Simulation summary

anhydrous calcium sulfate (CaSO4) in F-43m, under uniaxial strain of +2% in the [111] direction, other dimensions fixed / r2SCAN / CBM effective mass: 0.71 m_0
Ga2AlSbAs2 in P3m1, ε_[11-20] = -2%, uniaxial / PBE / average lateral strain: 0.473 %
diamond cubic Si in Fd-3m / MACE-MPA-0 (machine-learned potential) (remark: without LO-TO splitting) / top zone-centre optical mode: 424 cm^-1 [experiment: highest zone-centre phonon = 520 cm⁻¹ (diamond cubic, single crystal, micro-Raman)]
CrWN2 in Pmm2, ε_[010] = -1%, uniaxial / MACE-MPA-0 (machine-learned potential) / strain energy per atom: 1.337 meV atom⁻¹ / longitudinal stress in uniaxial tension (+) or compression (−): -4.727 GPa
Mn2Bi3Sb3O14 in R-3m / PBE+U / formation enthalpy: -1.91 eV/atom
As2Sb2SeTe5 in Cm / PBEsol / cell volume per atom: 28.5 Å^3/atom
Hf2ZrTiO8 in P-42m, ε_biax = -4.5% in the (001) plane / PBE / mean biaxial stress (tension positive): -22.72 GPa
In3GaAl2P6 in P3m1 / PBEsol / harmonic mean of the directional hole effective masses: 0.245 m_0
Zr2HfO6 in P-3m1, under 7.5 GPa pressure / PBE / dilatation ΔV/V: -2.902 %
Pb3Zr2SnO9 in Amm2, lattice fixed to that of Pb3Zr2TiO9 / PBE+U / CBM effective mass: 0.34 m_0
MgZn2O3 in Imm2, ε_biax = -0.8% in the (001) plane / LDA / calculated band gap: 1.67 eV [experiment: MgZn2O3 (alloy, P63mc): band gap = 3.99 eV (film, optical transmission)]
Li2Mn2Al2O7 in P-31c / PBE+U / net magnetic moment μ: 0.61 Bohr magnetons per atom
B2 TiPt in Pm-3m, at 6 GPa / MEAM (force field) / cell volume per atom: 15.6 Å^3/atom [experiment: TiPt (Pm-3m) at ambient pressure: volume = 16.26 Å³/atom (diffraction)]
Co2Pd4Ge2Si in Pm / r2SCAN / electronic density of states near the Fermi level (within about 0.2 eV): 0.390 states/eV per atom / electron spin polarization in an energy window around EF: -44.47 % / maximum site-projected spin moment: 1.532 Bohr magnetons
Ti4AlGeC2 in P-6m2 / PET-OMat-S (machine-learned potential) / GH: 109.2 GPa / Young's modulus (Voigt–Reuss–Hill average): 261.3 GPa / elastic modulus C11: 288.6 GPa / elastic modulus C12: 81.89 GPa / elastic modulus C13: 62.62 GPa / elastic modulus C33: 298.7 GPa
TaNb2N3 in Cmcm, Cmcm atomic arrangement with 56% mixed pairs / MACE-MPA-0 (machine-learned potential) / formation enthalpy: -1.10 eV/atom